Computed values

We ran PBE+D3(BJ) on a sheet of WMoSe4 [C2/m] (2 layers) and found that its electron affinity is 3.83 eV.
We ran RPBE on the (1 0 0) face of SnSi2 (tin silicide) [No. 119] (8.3 Å film with H-terminated surfaces) and found that its electron affinity is 3.62 eV.
In the lab, Ta2O5 (phase not stated) shows an electron affinity of 3.3 eV. We ran DFT (PBEsol) on the (110) surface of Ta2O5 [Cmmm] (11.1 Å film) and found that its electron affinity is 4.21 eV.
When the (100) surface of InScO3 [C2/m] (11.5 Å film) is calculated with DFT (PBEsol), the electron affinity is 4.16 eV.
We ran DFT-LDA on the (0 1 0) face of Ga2 Ge1 O7 Si1 [No. 8] (slab thickness = 12.2 Å) and found that its electron affinity is 5.73 eV.
When the (10-10) face of hexagonal diamond tin [No. 194] (4.0 Å film with H-terminated surfaces) is calculated with PBE+D3, the electron affinity is 3.59 eV.
When the (010) surface of Si2N2O [Cmc21] (5.5 Å film) is calculated with DFT (PBEsol), the electron affinity is 3.77 eV.
When the (10-10) face of MgCd2Zn3O6 (magnesium cadmium zinc oxide) [No. 157] (slab thickness = 15.3 Å) is calculated with DFT (PBE), the electron affinity is 4.77 eV.
When a sheet of I6 Sb1 Y1 [No. 146] (2L) is calculated with r2SCAN+D3(BJ), the electron affinity is 3.51 eV.
We ran DFT (PBE) on the (1 1 0) face of SnSi3 (tin silicide) [No. 12] (3.9 Å film with H-terminated surfaces) and found that its electron affinity is 2.58 eV.
Measurements on InP (F-43m) find an electron affinity of 4.38 eV (p-type). We ran HSE06@PBE on the (11-20) face of wurtzite indium phosphide (slab thickness = 6.2 Å) and found that its electron affinity is 3.98 eV.
When the (0 1 0) face of orthorhombic cesium lead bromide [No. 62] (slab thickness = 9.1 Å) is calculated with DFT (PBE), the electron affinity is 2.70 eV.
When the (010) surface of InGa5P6 [Cm] (17.5 Å film) is calculated with DFT (PBEsol), the electron affinity is 4.38 eV.
Experimentally, SnO2 (P42/mnm) has an electron affinity of 4.8 eV. When the (0001) face of tin dioxide [No. 152] (slab thickness = 10.4 Å) is calculated with r2SCAN meta-GGA, the electron affinity is 5.45 eV.
When the (110) surface of chalcopyrite ZnSnAs2 [I-42d] (8.3 Å film) is calculated with HSE06 hybrid DFT, the electron affinity is 4.21 eV.
We ran DFT (PBEsol) on the (0 0 1) face of PdF2-type magnesium fluoride (slab thickness = 7.5 Å) and found that its electron affinity is 2.85 eV.
Measurements on GeS (Pnma) find an electron affinity of 4.11 eV (photoemission ionisation energy minus band gap). We ran HSE06 hybrid DFT on a sheet of orthorhombic germanium monosulfide (1L) and found that its electron affinity is 3.01 eV.
When the (0 1 0) face of lead sulfite [No. 11] (slab thickness = 10.8 Å) is calculated with PBE+rVV10L, the electron affinity is 3.04 eV.
We ran PBE+D3(BJ) on a sheet of S1 Se1 Ti1 [No. 164] (3L) (remark: doubtful) and found that its electron affinity is 5.77 eV.
We ran rVV10 on the (110) surface of 3C-SiC [F-43m] (9.2 Å film, hydrogen-capped) and found that its electron affinity is 3.07 eV.
We ran DFT (PBEsol) on the (11-20) surface of BaCaF4 [R-3m] (4.1 Å film) and found that its electron affinity is 0.99 eV.
When the (0 1 0) face of aluminum niobate [No. 65] (slab thickness = 13.2 Å) is calculated with r2SCAN meta-GGA, the electron affinity is 5.36 eV.
When a sheet of Hf1 S1 Se1 is calculated with DFT (PBEsol), the electron affinity is 5.03 eV.
We ran HSE06@PBE on the (0 1 0) face of Al2 As1 Ga1 P2 [No. 44] (slab thickness = 5.9 Å) and found that its electron affinity is 4.78 eV.